First-principles data

Formula & Symmetry & Functional & Remark & Result & measured \\
\hline
Hg2P2Se6 & P-1 & r²SCAN+rVV10 & - & min. optical phonon freq. (Γ point) 18 1/cm; maximum zone-center phonon frequency with LO-TO splitting 469 1/cm & - \\
K2ZnSnSe4 & I-4 & DFT (r2SCAN) & - & magnetization M 0.00 μ_B/atom & - \\
Tl4SnS4 & P21/c & r²SCAN+rVV10 & - & magnetization M 0.00 μ_B/atom & - \\
naphthalene (C10H8) & - & r²SCAN+rVV10 & - & average volume per atom 9.1 Å³ per atom & volume = 9.50 Å³/atom (80 K, diffraction) \\
NaMnCrBr6 & P312 & r²SCAN+U+rVV10 & - & smallest separation ΔE_min to the next band for near-edge hole states 0.01 eV; hole effective mass in the lightest direction 1.13 m_0; hole effective mass in the heaviest direction 10.95 m_0; splitting between the top two valence bands at the VBM 0.32 eV & - \\
SrPd2Ag3 & P6/mmm & DFT (PBEsol) & - & phonon-limited resistivity along the most conductive direction at 300 K 6.22 μΩ·cm; maximum-to-minimum directional resistivity ratio 1.18; resistivity due to phonon scattering at 77 K, calculated with Ziman's formula 1.43 μΩ·cm; phonon-limited TCR at 300 K 0.345 % per K; Drude transport lifetime τtr at T = 300 K 26.6 fs; DFT-PBEsol intraband plasma frequency 5.15 eV & - \\
CdIn2SiP4 & I-42m & DFT (r2SCAN) & - & ε(0) 12.6 & - \\
TaFeP & Pnma & DFT (r2SCAN) & - & computed band gap 0.00 eV & - \\
BaPdBi & P-6m2 & r²SCAN+rVV10 & - & average volume per atom 31.1 Å³ per atom & - \\
Sr3ScSbSe3 & P4/mmm & r²SCAN+rVV10 & - & average volume per atom 29.0 Å³ per atom & - \\
OsO2F & Imma & r²SCAN+rVV10 & the magnetic order is undecided & maximum atomic magnetic moment μ_max 0.08 μB; saturation magnetisation μ_0M_s 0.05 T; modulus of the electron spin polarization P(EF) 16 %; magnetic energy difference ΔE = E_other − EFM (lowest-energy other order) 0.0 meV per magnetic atom & - \\
CaThF6 & I213 & DFT (r2SCAN) & - & average volume per atom 14.4 Å³ per atom & - \\